Computed values

LiMnPO4 (Pnma), +2.4% biaxial strain in the (001) plane; GGA-PBE; maximum distance from P to its first-shell neighbors: 1.576 angstrom; strain perpendicular to the (001) plane: -1.300 %
cubic ZnFe2S4 (Fd-3m); RPBE; magnetic moment per atom: 0.3 μB per atom
thortveitite-type yttrium disilicate, +1.5% uniaxial strain along [010]; GGA-PBE; lowest zone-center optical phonon frequency (negative if imaginary): 108.8 1/cm
cubic TaWCo6 (Fm-3m); GGA-PBEsol; volume: 11 Å³ per atom
rhombohedral MgCd2Zn2Te5 (R3m); optB88-vdW (remark: doubtful: it includes the strain energy of another functional's geometry); ΔE_f: -0.5 eV/atom
rhombohedral SrLi4CTe (R3m), at 6 GPa; GGA-PBE (remark: without LO-TO splitting); highest Γ-point phonon frequency: 543 1/cm
trigonal In5AlP3As3 (P3m1), +3.6% shear strain between [11-20] and [1-100]; HSE06@PBE; theoretical bandgap energy: 0.9 eV
PbBi2ZrO6 (R3); DFT-LDA; ΔE_f: -2.1 eV/atom
CsCl-type MnHg (Pm-3m); r²SCAN (remark: not the ground state); magnetic moment per atom: 2.1 μB per atom
tetragonal CoNiIn2 (P4/mmm), -2.4% biaxial strain in the (001) plane, other dimensions held; GGA-PBEsol; theoretical bandgap energy: 0.0 eV
tetragonal Ge2CO2 (I-4m2), +1% biaxial strain in the (001) plane, other dimensions held; DFT-LDA; E_strain: 2.435 meV per atom; mean biaxial stress (tension positive): 3.599 GPa
orthorhombic TiWCu2 (Pmm2); AM05+SOC; density of states within about 0.2 eV of the Fermi energy: 0.800 states/eV per atom; mean Fermi speed: 3.624 10⁵ m/s
orthorhombic cesium peroxide (Immm), +1% biaxial strain in the (100) plane; vdW-DF-C09; volume: 24 Å³ per atom; vs experiment: unstrained CsO (Immm): volume 26.11 Å³/atom (diffraction)
triclinic Al2Ge4O11 (P-1); rev-vdW-DF2; ΔE_f: -2.2 eV/atom
rhombohedral ordered Sc0.5In0.5N (R-3m); GGA-PBE; lattice constant a: 3.286 angstrom; unit-cell edge length c: 15.77 angstrom; theoretical density: 6.347 g/cm^3; avg. NN distance r_NN: 2.288 angstrom; minimum distance from N to its nearest neighbors: 2.268 angstrom; maximum distance from N to its first-shell neighbors: 2.348 angstrom
ordered GaSe0.5S0.5, sheet; GGA-PBEsol; lattice constant a: 3.663 angstrom; avg. NN distance r_NN: 2.395 angstrom; vertical distance between the top and bottom atoms: 4.680 angstrom